DFT results

- monoclinic violet tungsten oxide: r²SCAN+D4 volume 13.1 Å3/atom [experimental value: volume 13.16 Å³/atom (diffraction)]
- C15 Al2Sc in Fd-3m: PBE0 volume 18.0 Å3/atom
- hafnium tin carbide MAX phase: BEEF-vdW unit cell dimension a 3.345 Å, unit-cell edge length c 14.500 Å [experimental value: a = 3.32, c = 14.388 Å]
- K3Cr2P3S12 in P21/c: r2SCAN meta-GGA Cr spin moment 2.73 μ_B
- trigonal Te in P3121, on the r2SCAN+rVV10 structure: QSGW computed energy gap 0.61 eV [experimental value: band gap 0.33 eV (298 K)]
- Ruddlesden-Popper strontium orthotitanate in I4/mmm: PBE0 (remark: of the electrons alone, at long wavelengths) refractive index n 2.04, birefringence 0.0266
- K2EuGeSe5 in P21/c: HSE06 hybrid DFT volume 30.0 Å3/atom [experimental value: volume 29.22 Å³/atom (167 K, diffraction)]
- gallium nitride (GaN): revTPSS elastic stiffness constant C33 360 GPa, elastic stiffness constant C44 83.8 GPa, elastic stiffness constant C66 99.3 GPa [experimental value: C33 379 GPa (wurtzite), C44 100.1 GPa (wurtzite, 0 K, through-thickness acoustic resonance), C66 118 GPa (wurtzite, single crystal, GaN substrate)]